DFT results

Compound  Symmetry  Case  Functional  Remark  Result  expt.
NbRhGe  F4̄3m, No. 216  uniaxially strained by +1% along [110]  PBEsol on HSE06 bands + SOC  -  hole mobility at 300 K (mean over directions) 286.1 cm²/(V s); hole mobility at 300 K (along the stress) 350.5 cm²/(V s); hole mobility at 300 K (across the stress, on average) 253.9 cm²/(V s)  -
Al2PAs  R3m  +2.25% biaxial strain in the (0001) plane  PBEsol on HSE06 bands + SOC  doubtful  hole mobility at 300 K (mean over directions) 226.2 cm²/(V s); hole mobility at 300 K (in the strained plane, on average) 112.6 cm²/(V s)  -
SnSi5  I-4m2  +3% uniaxial strain along [001]  PBEsol on HSE06 bands + SOC  -  hole mobility at 300 K (mean over directions) 4319 cm²/(V s); hole mobility at 300 K (across the stress, on average) 4373 cm²/(V s)  -
half-Heusler TiIrSb  F4̄3m, No. 216  uniaxially strained by +2.4% along [110]  PBEsol on HSE06 bands + SOC  -  hole mobility at 300 K (mean over directions) 131.6 cm²/(V s); hole mobility at 300 K (along the stress) 79.40 cm²/(V s); hole mobility at 300 K (across the stress, on average) 157.7 cm²/(V s)  -
BeZnTe2  P-4m2  -0.75% uniaxial strain along [001]  PBEsol on HSE06 bands + SOC  -  hole mobility at 300 K (mean over directions) 213.1 cm²/(V s); hole mobility at 300 K (along the stress) 187.2 cm²/(V s); hole mobility at 300 K (across the stress, on average) 226.0 cm²/(V s)  -
ordered In₀.₂₅Ga₀.₇₅N  Pmm2, No. 25  -  PBEsol on HSE06 bands + SOC  doubtful  hole mobility at 300 K (mean over directions) 73.20 cm²/(V s)  -
B2PSb  R3m  +1.5% biaxial strain in the (11-20) plane  PBEsol on HSE06 bands + SOC  doubtful  hole mobility at 300 K (mean over directions) 2371 cm²/(V s); hole mobility at 300 K (in the strained plane, on average) 1562 cm²/(V s); hole mobility at 300 K (normal to the strained plane) 3988 cm²/(V s)  -
wurtzite GaP  P6₃mc, No. 186  uniaxially strained by +0.8% along [112̄0]  PBEsol on HSE06 bands + SOC  -  hole mobility at 300 K (mean over directions) 310.9 cm²/(V s); hole mobility at 300 K (along the stress) 196.0 cm²/(V s); hole mobility at 300 K (across the stress, on average) 368.4 cm²/(V s)  unstrained GaP (F-43m): hole mobility = 135 cm²/(V s) (295 K, Hall mobility)
SiGe  R-3m  +0.75% biaxial strain in the (0001) plane  PBEsol on HSE06 bands + SOC  doubtful  hole mobility at 300 K (mean over directions) 1922 cm²/(V s); hole mobility at 300 K (in the strained plane, on average) 2414 cm²/(V s); hole mobility at 300 K (normal to the strained plane) 937.3 cm²/(V s)  -
LiYRhP  F-43m  -  PBEsol on HSE06 bands + SOC  -  hole mobility at 300 K (mean over directions) 94.30 cm²/(V s)  -
MoN₂  P6₃/mmc, No. 194  at a pressure of 5 GPa  PBEsol on HSE06 bands + SOC  -  hole mobility at 300 K (mean over directions) 5675 cm²/(V s); hole mobility at 300 K (in the basal plane) 5678 cm²/(V s); hole mobility at 300 K (along c) 5669 cm²/(V s)  -
tetragonal perovskite PbTiO₃  -  uniaxially strained by +0.75% along [110]  PBEsol on HSE06 bands + SOC  -  hole mobility at 300 K (mean over directions) 64.85 cm²/(V s); hole mobility at 300 K (along the stress) 80.89 cm²/(V s); hole mobility at 300 K (across the stress, on average) 56.84 cm²/(V s)  -
LiIrS₂  P3̄m1, No. 164  -  PBEsol on HSE06 bands + SOC  -  hole mobility at 300 K (mean over directions) 39.70 cm²/(V s); hole mobility at 300 K (in the basal plane) 46.85 cm²/(V s); hole mobility at 300 K (along c) 25.41 cm²/(V s)  -
AlB₃P₄  Cm, No. 8  (010)-plane biaxial strain: +0.8%  PBEsol on HSE06 bands + SOC  doubtful  hole mobility at 300 K (mean over directions) 747.8 cm²/(V s); hole mobility at 300 K (in the strained plane, on average) 333.4 cm²/(V s); hole mobility at 300 K (normal to the strained plane) 1577 cm²/(V s)  -
TaPtAl  F-43m  -3.6% uniaxial strain along [110]  PBEsol on HSE06 bands + SOC  -  hole mobility at 300 K (mean over directions) 1098 cm²/(V s); hole mobility at 300 K (along the stress) 963.9 cm²/(V s); hole mobility at 300 K (across the stress, on average) 1166 cm²/(V s)  -
chalcopyrite ZnSiP₂  I4̄2d, No. 122  -  PBEsol on HSE06 bands + SOC  doubtful  hole mobility at 300 K (mean over directions) 369.6 cm²/(V s); hole mobility at 300 K (in the basal plane) 339.2 cm²/(V s); hole mobility at 300 K (along c) 430.4 cm²/(V s); hole mobility at 300 K (in the strained plane, on average) 384.8 cm²/(V s); hole mobility at 300 K (normal to the strained plane) 339.2 cm²/(V s)  hole mobility = 25 cm²/(V s) (295 K)
wurtzite InN  P63mc  +4.5% shear strain between [1-100] and [0001]  PBEsol on HSE06 bands + SOC  -  hole mobility at 300 K (mean over directions) 114.5 cm²/(V s)  unstrained InN (wurtzite, P63mc): hole mobility = 30 cm²/(V s) (300 K)
BSe  R-3m  -1% biaxial strain in the (0001) plane  PBEsol on HSE06 bands + SOC  doubtful  hole mobility at 300 K (mean over directions) 276.4 cm²/(V s); hole mobility at 300 K (normal to the strained plane) 520.3 cm²/(V s)  -
SiP  R3̄m, No. 166  -  PBEsol on HSE06 bands + SOC  doubtful  hole mobility at 300 K (mean over directions) 362.6 cm²/(V s); hole mobility at 300 K (in the basal plane) 153.3 cm²/(V s); hole mobility at 300 K (along c) 781.1 cm²/(V s); hole mobility at 300 K (in the strained plane, on average) 153.3 cm²/(V s); hole mobility at 300 K (normal to the strained plane) 781.1 cm²/(V s)  -
NbPtGa  F4̄3m, No. 216  uniaxially strained by +2% along [001]  PBEsol on HSE06 bands + SOC  -  hole mobility at 300 K (mean over directions) 1412 cm²/(V s); hole mobility at 300 K (along the stress) 778.7 cm²/(V s); hole mobility at 300 K (across the stress, on average) 1729 cm²/(V s)  -
2H-WSe₂  -  uniaxially strained by -1% along [112̄0]  PBEsol on HSE06 bands + SOC  -  hole mobility at 300 K (mean over directions) 393.1 cm²/(V s); hole mobility at 300 K (along the stress) 426.2 cm²/(V s); hole mobility at 300 K (across the stress, on average) 376.5 cm²/(V s)  WSe2 (P63/mmc): hole mobility = 80 cm²/(V s) (1e+16 carriers per cm³, 295 K, Hall mobility, Hall coefficient and conductivity)
ordered Hf₀.₅Ti₀.₅S₂  P3̄m1, No. 164  (0001)-plane biaxial strain: +2.4%  PBEsol on HSE06 bands + SOC  -  hole mobility at 300 K (mean over directions) 28.65 cm²/(V s); hole mobility at 300 K (normal to the strained plane) 59.02 cm²/(V s)  -
ordered Sn₀.₁₂₅Ge₀.₂₅Si₀.₆₂₅  P4̄2m, No. 111  -  PBEsol on HSE06 bands + SOC  -  hole mobility at 300 K (mean over directions) 2010 cm²/(V s); hole mobility at 300 K (in the basal plane) 1884 cm²/(V s); hole mobility at 300 K (along c) 2264 cm²/(V s); hole mobility at 300 K (along the stress) 2264 cm²/(V s); hole mobility at 300 K (across the stress, on average) 1884 cm²/(V s)  -
zinc-blende MgSe  F4̄3m, No. 216  -  PBEsol on HSE06 bands + SOC  doubtful: a label or description may not fit the structure that was computed  hole mobility at 300 K (mean over directions) 15.23 cm²/(V s)  -